Simulation summary

Ti2N2S (P-3m1) / TM / near-Fermi-level density of states (DOS, window half-width ≈ 0.2 eV): 0.044 states/eV per atom
Pt5Ni2 (I4/mmm), +1.5% uniaxial strain along [110] / DFT (r2SCAN) / near-Fermi-level density of states (DOS, window half-width ≈ 0.2 eV): 1.196 states/eV per atom / spin polarisation near the Fermi level: -25.87 % / maximum spin magnetic moment on a single atom: 0.823 μB
Ta₂GaCl₆ (C2/m), -0.5% equibiaxial strain in (001) / rev-vdW-DF2 / near-Fermi-level density of states (DOS, window half-width ≈ 0.2 eV): 0.180 states/eV per atom / energy difference ΔE with respect to the unstrained lattice: 0.465 meV atom⁻¹ / mean in-plane stress (negative in compression): -0.387 GPa
Hf₄NbC₄ (I4/m), -2% equibiaxial strain in (001) / DFT (LDA) / near-Fermi-level density of states (DOS, window half-width ≈ 0.2 eV): 0.457 states/eV per atom
MnCo₂Pb (Fm-3m), cell parameters taken from MnCo₂Sn / WC / near-Fermi-level density of states (DOS, window half-width ≈ 0.2 eV): 0.350 states/eV per atom / avg. Fermi velocity vF: 5.391 10⁵ m/s / spin polarisation near the Fermi level: 69.24 % / maximum spin magnetic moment on a single atom: 3.170 μB
Rh₄Pt₃ (Imm2) / BEEF-vdW / near-Fermi-level density of states (DOS, window half-width ≈ 0.2 eV): 1.655 states/eV per atom
Cu₆In₂SnSb (Pmm2), cell parameters taken from Ni₆In₂SnSb / MGGAC / near-Fermi-level density of states (DOS, window half-width ≈ 0.2 eV): 0.262 states/eV per atom
LaGdNi4Ga2 (P-6m2) / LDA+U+SOC / near-Fermi-level density of states (DOS, window half-width ≈ 0.2 eV): 0.634 states/eV per atom / maximum spin magnetic moment on a single atom: 6.881 μB / largest absolute orbital contribution to an atom's magnetic moment: 0.006 μB
MgSn3C (Pm-3m) / DFT (PBEsol) / near-Fermi-level density of states (DOS, window half-width ≈ 0.2 eV): 0.604 states/eV per atom
Nb₃FeCu (Fmmm), -2.25% equibiaxial strain in (001) / DFT (PBEsol) / near-Fermi-level density of states (DOS, window half-width ≈ 0.2 eV): 1.063 states/eV per atom / energy difference ΔE with respect to the unstrained lattice: 7.380 meV atom⁻¹ / mean in-plane stress (negative in compression): -3.683 GPa
HfTaVN₃ (P3m1), cell parameters taken from HfTaNbN₃ / DFT (LDA) / near-Fermi-level density of states (DOS, window half-width ≈ 0.2 eV): 0.633 states/eV per atom
Pd₃In₂ (P-3m1) / MS0 / near-Fermi-level density of states (DOS, window half-width ≈ 0.2 eV): 0.455 states/eV per atom
VTe2 (P-6m2), on the lattice of MoTe2 / rev-vdW-DF2 / near-Fermi-level density of states (DOS, window half-width ≈ 0.2 eV): 0.456 states/eV per atom / spin polarisation near the Fermi level: 0.79 % / maximum spin magnetic moment on a single atom: 0.887 μB
CoVO4 (Cmmm), +2% biaxial strain in the (100) plane / DFT (r2SCAN) / near-Fermi-level density of states (DOS, window half-width ≈ 0.2 eV): 0.367 states/eV per atom / mean in-plane stress (negative in compression): 11.56 GPa
NaAu5Zn (I-4m2), on the lattice of SrAu5Zn / TASK (remark: doubtful: the k-mesh, or the interpolation on it, may be too coarse) / near-Fermi-level density of states (DOS, window half-width ≈ 0.2 eV): 0.235 states/eV per atom
Ag4CaBi2 (C2/m) / mTASK / near-Fermi-level density of states (DOS, window half-width ≈ 0.2 eV): 0.120 states/eV per atom
TaC (P6₃/mmc) / rev-vdW-DF2 / near-Fermi-level density of states (DOS, window half-width ≈ 0.2 eV): 0.409 states/eV per atom / avg. Fermi velocity vF: 6.509 10⁵ m/s
Ge₃Si₂C (P3m1), shear strain of +4.5% between the [11-20] and [0001] directions / DFT (PBEsol) / near-Fermi-level density of states (DOS, window half-width ≈ 0.2 eV): 0.134 states/eV per atom / energy difference ΔE with respect to the unstrained lattice: 5.797 meV atom⁻¹ / τ: 2.294 GPa
Sc₆FeAg₂ (Amm2), -0.8% equibiaxial strain in (010) / DFT (PBEsol) / near-Fermi-level density of states (DOS, window half-width ≈ 0.2 eV): 1.474 states/eV per atom / energy difference ΔE with respect to the unstrained lattice: 0.534 meV atom⁻¹ / mean in-plane stress (negative in compression): -0.698 GPa
ZrV₂Se₄Te₂ (P3m1) / r2SCAN+rVV10 / near-Fermi-level density of states (DOS, window half-width ≈ 0.2 eV): 0.574 states/eV per atom / spin polarisation near the Fermi level: 68.65 % / maximum spin magnetic moment on a single atom: 1.514 μB
CaGe₂P₂ (R-3m), -1.6% equibiaxial strain in (0001) / DFT (LDA) / near-Fermi-level density of states (DOS, window half-width ≈ 0.2 eV): 0.103 states/eV per atom
HfAl2C2 (P3m1) / DFT (r2SCAN) / near-Fermi-level density of states (DOS, window half-width ≈ 0.2 eV): 0.350 states/eV per atom
AlBi₂Se₄ (R-3m) / DFT (LDA) / near-Fermi-level density of states (DOS, window half-width ≈ 0.2 eV): 0.328 states/eV per atom
Sc₂CoRh₃Sn₂ (Fmmm), -1.5% [100] uniaxial strain / hybrid DFT (HSE06) / near-Fermi-level density of states (DOS, window half-width ≈ 0.2 eV): 0.438 states/eV per atom
CeAu₂Si₂ (I4/mmm) / DFT (r2SCAN) / near-Fermi-level density of states (DOS, window half-width ≈ 0.2 eV): 0.994 states/eV per atom / spin polarisation near the Fermi level: 72.68 % / maximum spin magnetic moment on a single atom: 0.934 μB [expt.: ordered moment 1.29 μB (for Ce, 5 K, ordered moment of the A-type antiferromagnet)]
TaMoS₂Se₂ (R3m) / DFT (LDA) / near-Fermi-level density of states (DOS, window half-width ≈ 0.2 eV): 0.448 states/eV per atom
Sr2CoPd3Al4 (P-4m2), on the lattice of Sr2CoPd3Ga4 / PBEsol+SOC / near-Fermi-level density of states (DOS, window half-width ≈ 0.2 eV): 0.609 states/eV per atom / maximum spin magnetic moment on a single atom: 0.287 μB / largest absolute orbital contribution to an atom's magnetic moment: 0.012 μB
PdCd (Pm-3m) / MS1 / near-Fermi-level density of states (DOS, window half-width ≈ 0.2 eV): 0.403 states/eV per atom
Ti₅In₄Ga (P4/mmm) / DFT (r2SCAN) / near-Fermi-level density of states (DOS, window half-width ≈ 0.2 eV): 0.721 states/eV per atom
AlB2-type NbB2 (P6/mmm) / rSCAN / near-Fermi-level density of states (DOS, window half-width ≈ 0.2 eV): 0.341 states/eV per atom / avg. Fermi velocity vF: 8.388 10⁵ m/s
LaCoZn3 (Pm-3m), at 15 GPa / DFT (PBEsol) / near-Fermi-level density of states (DOS, window half-width ≈ 0.2 eV): 0.769 states/eV per atom / maximum spin magnetic moment on a single atom: 0.000 μB
SrAuP (P-6m2) / hybrid DFT (HSE06) / near-Fermi-level density of states (DOS, window half-width ≈ 0.2 eV): 0.085 states/eV per atom